{"formula": "Ir6 Mg5 Nb1", "sg": "Immm", "xc": "r2SCAN", "electrons per atom (filled shells, Nb 4d)": 4.1, "band centre from the Fermi level (filled shells, Nb 4d) [eV]": -3.61, "electrons per atom (filled shells, Ir 5d)": 8.4, "band centre from the Fermi level (filled shells, Ir 5d) [eV]": -2.46}
{"formula": "Bi4 F2 O1 Sr8", "sg": "I4/mmm", "xc": "HSE06", "calculated band gap [eV]": 1.4}
{"formula": "F11 Np2 Rb1", "sg": "Ibam", "xc": "r2SCAN+U", "calculated least direct gap [eV]": 2.00, "calculated band gap with spin-orbit coupling [eV]": 1.79}
{"formula": "O7 Sr2 Ta2", "sg": "Cmcm", "xc": "r2SCAN", "hydrostatic bulk modulus [GPa]": 134}
{"formula": "Bi1 O4 V1", "sg": "Cmcm", "xc": "r2SCAN", "elastic constant (C44) [GPa]": 35.2, "elastic constant (C55) [GPa]": 48.8, "elastic constant (C66) [GPa]": 14.6}
{"formula": "C26H36CoN2O14", "sg": "P-1", "xc": "r2SCAN+rVV10", "nearest neighbours (H–O) [Å]": 0.97, "nearest neighbours (H–C) [Å]": 1.08, "nearest neighbours (C–O) [Å]": 1.26, "nearest neighbours (N–C) [Å]": 1.34, "nearest neighbours (C–C) [Å]": 1.38, "nearest neighbours (Co–O) [Å]": 2.04}
{"formula": "Co3 Mn1 N1", "sg": "Pm-3m", "xc": "r2SCAN", "volume [Å³/atom]": 11}
{"formula": "Co1 Pd4 Zn5", "sg": "P4/mmm", "xc": "r2SCAN", "energy of formation [eV/atom]": -0.5}
{"formula": "Co1 Cr1 V1", "sg": "P4/nmm", "xc": "r2SCAN", "interband ε2 (3 eV)": 29, "interband ε2 (5 eV)": 8.5}
{"formula": "α′H-Ca2SiO4", "sg": "Pnma", "xc": "r2SCAN shifted to the HSE06 gap", "refractive index at long wavelengths": 1.70, "electronic permittivity": 2.89, "refractive index at 589 nm": 1.72, "birefringence at long wavelengths": 0.007, "birefringence at 589 nm": 0.007, "Abbe number": 58, "experiment": "refractive index = 1.651 (γ, at 589 nm, greatest principal value), size of the birefringence = 0.012 (γ)"}
{"formula": "B1 Br5 La4", "sg": "C2/m", "xc": "r2SCAN+rVV10", "interband ε2 (0.5 eV)": 8.4, "interband ε2 (0.75 eV)": 1.2, "interband ε2 (1 eV)": 4.4, "interband ε2 (1.25 eV)": 5.6, "interband ε2 (1.5 eV)": 5.3, "interband ε2 (2 eV)": 3.1}
{"formula": "P1 Ru2 Sb3", "sg": "Pm", "xc": "r2SCAN", "mean Bader basin volume (Ru) [Å³]": 17.3, "mean Bader basin volume (Sb) [Å³]": 22.1, "mean Bader basin volume (P) [Å³]": 17.8}
{"formula": "Cu1 Lu2 O14 Po2 S2", "sg": "P-1", "xc": "r2SCAN+U", "quadrupole coupling size (Cu) [MHz]": 77.3, "highest NQR line (Cu) [MHz]": 38.7, "field gradient Vzz (Po) [×10²¹ V/m²]": -78.2, "field gradient's asymmetry (Po)": 0.25, "field gradient Vzz (S) [×10²¹ V/m²]": -1.17, "field gradient's asymmetry (S)": 0.22}
{"formula": "Cr1 Pm6 S14 Si2", "sg": "P1", "xc": "r2SCAN", "energy of formation [eV/atom]": -1.9}
{"formula": "Ni3 Sc5 Y2", "sg": "Cmc21", "xc": "r2SCAN", "largest spin moment within a sphere [μB]": 0.18}
{"formula": "Cu1 Pb1 Se3 Yb1", "sg": "Pnma", "xc": "r2SCAN", "states at the Fermi level per eV per atom of its element (Pb 6s)": 0.038, "states at the Fermi level per eV per atom of its element (Pb 6p)": 0.050, "states at the Fermi level per eV per atom of its element (Yb 5d)": 0.060, "states at the Fermi level per eV per atom of its element (Yb 4f)": 2.27, "states at the Fermi level per eV per atom of its element (Cu 3d)": 0.48, "states at the Fermi level per eV per atom of its element (Se 4p)": 0.40}
{"formula": "Hf2Ta2Al3", "sg": "P6/mmm", "xc": "r2SCAN", "electrons per atom (filled shells, Hf 5d)": 3.0, "band centre from the Fermi level (filled shells, Hf 5d) [eV]": -2.09, "electrons per atom (filled shells, Ta 5d)": 4.1, "band centre from the Fermi level (filled shells, Ta 5d) [eV]": -2.17, "electrons per atom (filled shells, Al 3p)": 2.4, "band centre from the Fermi level (filled shells, Al 3p) [eV]": -3.71}
{"formula": "B1 Ru6 Ta2", "sg": "Fm-3m", "xc": "r2SCAN", "states at the Fermi level per eV per atom of its element (Ta 5d)": 0.21, "states at the Fermi level per eV per atom of its element (Ru 4d)": 0.78, "states at the Fermi level per eV per atom of its element (B 2p)": 0.10}
{"formula": "Ag1 Al3 Ba2 Sn4", "sg": "P-4m2", "xc": "r2SCAN", "states at Fermi level with spin-orbit coupling [per eV per atom]": 0.30}
{"formula": "Ba1 F4 O1 Ti1", "sg": "Pbcm", "xc": "r2SCAN", "mean electron mass [m_e]": 5.60}
{"formula": "triclinic CuWO4", "xc": "r2SCAN", "largest spin moment within a sphere [μB]": 0.68, "experiment": "ordered moment = 0.67 μB (triclinic cuproscheelite, for Cu)"}
{"formula": "La3 Sb2 Se1", "sg": "P-3m1", "xc": "r2SCAN+rVV10", "states at the Fermi level per eV per atom of its element (La 5d)": 0.49, "states at the Fermi level per eV per atom of its element (La 4f)": 0.088, "states at the Fermi level per eV per atom of its element (Sb 5s)": 0.002, "states at the Fermi level per eV per atom of its element (Sb 5p)": 0.086, "states at the Fermi level per eV per atom of its element (Se 4p)": 0.044}
{"formula": "Cl6 Cr1 Cs4", "sg": "P4/mnc", "xc": "r2SCAN+U+rVV10", "energy of formation [eV/atom]": -2.0}
{"formula": "Al2 Ca1 Ga2 Sc1", "sg": "P-3m1", "xc": "r2SCAN", "interband ε2 (0.5 eV)": 70, "interband ε2 (0.75 eV)": 42, "interband ε2 (1 eV)": 36, "interband ε2 (1.25 eV)": 23, "interband ε2 (1.5 eV)": 18, "interband ε2 (2 eV)": 19}